DFT results

In experiments on NTh (Fm-3m), the volume is 17.01 Å³/atom (diffraction). DFT-PBEsol predicts that rock salt NTh [Fm-3m] has a volume of 16.8 Å³/atom.
r2SCAN+U gives Ca<sub>2</sub>CrWO<sub>6</sub> (calcium chromium tungsten oxide) [P-1] a calculated least direct gap of 1.05 eV.
r2SCAN+rVV10 gives C<sub>32</sub>GeNi<sub>7</sub>O<sub>32</sub> [R3] a volume of 16.4 Å³/atom.
r2SCAN+rVV10 gives GdNO<sub>3</sub> [Aem2] a formation energy of -1.98 eV/atom.